Q: What does GGA-PBEsol give for ordered CdGe0.5Si0.5As0.5P1.5 [P1]?
A: The formation energy from the elements is -0.13 eV/atom.

Task: estimate the WC result for VMo3Ru4 [P-6m2].
Answer: net magnetic moment μ 0.09 μB per atom

Q: What does HSE give for NiCo2Si3P6 [C2] ((010) biaxial strain, ε = +1.2%)?
A: The mean atomic volume is 16.4 Å3/atom.

Q: What does HSE give for SnCsCl3 [Pnma]?
A: The mean atomic volume is 33.5 Å3/atom.
Experiment gives SnCsCl3 (Pm-3m) a volume of 33.35 Å³/atom (diffraction).